Calculated properties

Within DFT (r2SCAN), a thin (001)-oriented layer of MnAl2Ge (thickness: approx. 8 Å, indexing: ordered cell) is found to have a theoretical electronic band gap of 0.0 eV.

TiV3Ru2Si4 (Amm2) was studied in DFT-PBEsol, where its theoretical electronic band gap equals 0.0 eV.

A (111) slab of Tl2ReCl6 (Fm-3m) (11.2 Å thick) was studied in DFT-PBEsol (remark: not the ground state), where its theoretical electronic band gap equals 0.7 eV.

Within hybrid DFT (HSE06), a (100) slab of Au3Ag2In (Pmmn) (7.2 Å thick) is found to have a theoretical electronic band gap of 0.0 eV.

Within DFT (r2SCAN), Hf3C2 (R-3m) is found to have a theoretical electronic band gap of 0.0 eV.

A (100) slab of K2ThAu2Te4 (C2/m) (8.1 Å thick) was studied in HSEsol, where its theoretical electronic band gap equals 1.0 eV.

Within r2SCAN+SOC, a (100) slab of Pt7Ag5 (P2/m) (11.9 Å thick) is found to have a theoretical electronic band gap of 0.0 eV.

A (11-20) slab of CsCrVCl6 (P312) (9.3 Å thick) was studied in DFT-PBEsol (remark: doubtful: the gap is so narrow that the bands may be crossed or inverted), where its theoretical electronic band gap equals 0.1 eV.

A (110) slab of V2Pt (I4/mmm) (9.3 Å thick) was studied in HSE12, where its theoretical electronic band gap equals 0.0 eV.

PdFe4Pt2 (Cm) was studied in DFT-PBEsol, where its theoretical electronic band gap equals 0.0 eV.

Within HSE03, the (100) surface of SrZnO2 (Pnma) (5.8 Å film) (remark: doubtful: the cells may differ in a second way, such as a distortion that only some of them made, so their differences needn't come from the stated change) is found to have a theoretical electronic band gap of 2.8 eV. In experiments on SrZnO2 (Pnma), the band gap is 3.95 eV (nanostructure, optical absorption edge).

A (11-20) slab of Sr2PtAl (R3m) (10.8 Å thick) was studied in r2SCAN+SOC, where its theoretical electronic band gap equals 0.0 eV.